At the r²SCAN+rVV10 level, a neutral vacant Hf site (site 3 of 3) in rhombohedral Hf$_{6}$NbC$_{7}$ in #166 (42-atom simulation cell) shows a N(E) within ~0.4 eV of E$_{F}$ of 0.310 states/eV per atom.

At the hybrid DFT (HSE06) level, neutral Ni on the Fe site (site 2 of 6) in monoclinic Fe$_{6}$CoPtNi$_{4}$ in #8 (36-atom simulation cell) (remark: doubtful: the cells may be in different spin or electronic states, so their differences needn't come from the stated change) shows a N(E) within ~0.4 eV of E$_{F}$ of 0.324 states/eV per atom, a spin polarization near the Fermi level of -32.59 %, a net μ$_{spin}$ per cell of 69.38 Bohr magnetons and a largest on-site spin moment of 3.407 Bohr magnetons.

At the DFT (r2SCAN) level, a neutral interstitial N atom in cubic Sc$_{6}$ZrS$_{8}$ in #225 (30-atom simulation cell) shows a N(E) within ~0.4 eV of E$_{F}$ of 0.420 states/eV per atom.

According to DFT (r2SCAN), Pt2In3 in P-3m1 has a N(E) within ~0.4 eV of E$_{F}$ of 0.245 states/eV per atom.

According to r²SCAN+rVV10, a Sc-on-Ti substitution in tetragonal Ti$_{2}$NbSi$_{2}$ in #127 (on 1 of 12 sublattice sites) has a N(E) within ~0.4 eV of E$_{F}$ of 0.517 states/eV per atom.

At the DFT (r2SCAN) level, Ir substituting for Hf in Co2HfSi2 in I4/mmm (11.1% Ir) shows a N(E) within ~0.4 eV of E$_{F}$ of 0.486 states/eV per atom.

According to hybrid DFT (HSE06), an Ag-on-Ir substitution (next to 8 Cu, 2 Ir and 2 Pt) in monoclinic Ir$_{3}$PtCu$_{4}$ in #12 (16.7% Ag-doped) has a N(E) within ~0.4 eV of E$_{F}$ of 0.559 states/eV per atom.

At the DFT-PBEsol level, an Al-on-Ga substitution in monoclinic Y$_{4}$GaTeSe$_{2}$ in #10 (on 1 of 4 sublattice sites) shows a N(E) within ~0.4 eV of E$_{F}$ of 0.402 states/eV per atom.

At the hybrid DFT (HSE06) level, a P-on-S substitution (4-fold site) in orthorhombic Sc$_{3}$S$_{4}$ in #65 (25% P-doped) shows a N(E) within ~0.4 eV of E$_{F}$ of 0.099 states/eV per atom.

According to SCAN, a Cd-on-Ir substitution in rutile-type IrO$_{2}$ (on 1 of 8 sublattice sites) has a N(E) within ~0.4 eV of E$_{F}$ of 0.508 states/eV per atom.

According to optB88-vdW, a Fe-on-Pt substitution in trigonal PtNiAl$_{3}$ in #156 (on 1 of 6 sublattice sites) has a N(E) within ~0.4 eV of E$_{F}$ of 0.311 states/eV per atom.

At the DFT (LDA) level, neutral Pd on the Se site (site 3 of 3) in monoclinic Ta$_{2}$PdSe$_{6}$ in #12 (27-atom simulation cell) shows a N(E) within ~0.4 eV of E$_{F}$ of 0.235 states/eV per atom.

At the DFT-PBEsol level, a Mo-on-Ti substitution (site 3 of 3) in orthorhombic Ti$_{5}$B$_{6}$ in #65 (on 1 of 20 sublattice sites) (remark: doubtful: the average over energy may be far from the value at the Fermi level itself, and can even change the other way) shows a N(E) within ~0.4 eV of E$_{F}$ of 0.439 states/eV per atom.

At the MS-B86bl level, neutral Si on the Pt site (site 2 of 3) in tetragonal Ca$_{2}$MgPt$_{4}$Si$_{3}$ in #115 (30-atom simulation cell) shows a N(E) within ~0.4 eV of E$_{F}$ of 0.456 states/eV per atom.

According to mBEEF, AuZr4N3 in P6_3/mmc, No. 194 has a N(E) within ~0.4 eV of E$_{F}$ of 0.405 states/eV per atom.

At the DFT (r2SCAN) level, a Ni-on-Al substitution (14-fold site) in orthorhombic Ru$_{2}$PtAl$_{3}$ in #65 (on 1 of 12 sublattice sites) shows a N(E) within ~0.4 eV of E$_{F}$ of 0.383 states/eV per atom.

According to r²SCAN+D3(BJ), 3R-TaSe$_{2}$ has a N(E) within ~0.4 eV of E$_{F}$ of 0.629 states/eV per atom.

According to rMS-RPBEl, a Hf-on-Ti substitution in hexagonal TiIrGe in #190 (on 1 of 12 sublattice sites) has a N(E) within ~0.4 eV of E$_{F}$ of 0.395 states/eV per atom.

At the hybrid DFT (HSE06) level, Cu2Sb-type MnAlGe in #129 shows a N(E) within ~0.4 eV of E$_{F}$ of 0.291 states/eV per atom, a spin polarization near the Fermi level of -17.54 % and a largest on-site spin moment of 3.853 Bohr magnetons. Experimentally, it has an ordered moment of 1.4 μB (powder, for Mn, neutron diffraction).

According to DFT (LDA), Pt on a lattice site (site 2 of 2) in monoclinic Au in #12 (on 1 of 27 sublattice sites) (remark: doubtful) has a N(E) within ~0.4 eV of E$_{F}$ of 0.256 states/eV per atom.

According to hybrid DFT (HSE06), orthorhombic Zr$_{2}$Sn in #62 has a N(E) within ~0.4 eV of E$_{F}$ of 0.641 states/eV per atom.

At the r²SCAN-L level, trigonal Ca$_{3}$Mg$_{3}$Pd$_{5}$AuGa$_{6}$ in #157 (well-separated dopants) shows a N(E) within ~0.4 eV of E$_{F}$ of 0.399 states/eV per atom.

According to DFT (r2SCAN), triclinic SrMgHfZrSb$_{4}$ in #2 (remark: doubtful) has a N(E) within ~0.4 eV of E$_{F}$ of 0.242 states/eV per atom.

According to hybrid DFT (HSE06), tetragonal TaW$_{5}$Mo$_{2}$ in #139 has a N(E) within ~0.4 eV of E$_{F}$ of 0.330 states/eV per atom.

According to DFT (r2SCAN), a Zn-on-Ag substitution (site 2 of 5) in orthorhombic SrLaAg$_{10}$ in #47 (on 1 of 20 sublattice sites) has a N(E) within ~0.4 eV of E$_{F}$ of 0.477 states/eV per atom.

According to DFT (r2SCAN), Co6Pd3PtNi6 in Fmm2 has a N(E) within ~0.4 eV of E$_{F}$ of 0.887 states/eV per atom, a spin polarization near the Fermi level of -70.02 %, a largest on-site spin moment of 2.087 Bohr magnetons and an enthalpy of mixing ΔH$_{mix}$ from the Pmmm end members Co$_{3}$Pt$_{2}$Ni$_{3}$ and Co$_{3}$Pd$_{2}$Ni$_{3}$ of 0.828 meV atom⁻¹.

According to r²SCAN+SOC, a Ta-on-Zr substitution in rhombohedral NaZr$_{2}$AsTe$_{2}$ in #166 (on 1 of 8 sublattice sites) has a N(E) within ~0.4 eV of E$_{F}$ of 0.280 states/eV per atom.

According to r²SCAN+SOC, tetragonal La$_{2}$Ag$_{4}$ZnGa$_{3}$ in #115 has a N(E) within ~0.4 eV of E$_{F}$ of 0.601 states/eV per atom.

At the DFT-PBEsol level, a neutral vacant Al site (next to 4 Co and 4 Ni) in tetragonal Co$_{2}$NiAl$_{3}$ in #123 (24-atom simulation cell) shows a N(E) within ~0.4 eV of E$_{F}$ of 0.506 states/eV per atom.

According to HSEsol, a neutral vacant Ru site in tetragonal Hf$_{3}$Ru$_{2}$Ir in #123 (24-atom simulation cell) has a N(E) within ~0.4 eV of E$_{F}$ of 0.289 states/eV per atom.

At the HSE06+D3(BJ) level, triclinic WReTe$_{4}$ in #2 shows a N(E) within ~0.4 eV of E$_{F}$ of 0.217 states/eV per atom.

According to rMS-RPBEl, monoclinic Ti$_{2}$V$_{3}$Mo$_{2}$ in #12 has a N(E) within ~0.4 eV of E$_{F}$ of 1.368 states/eV per atom.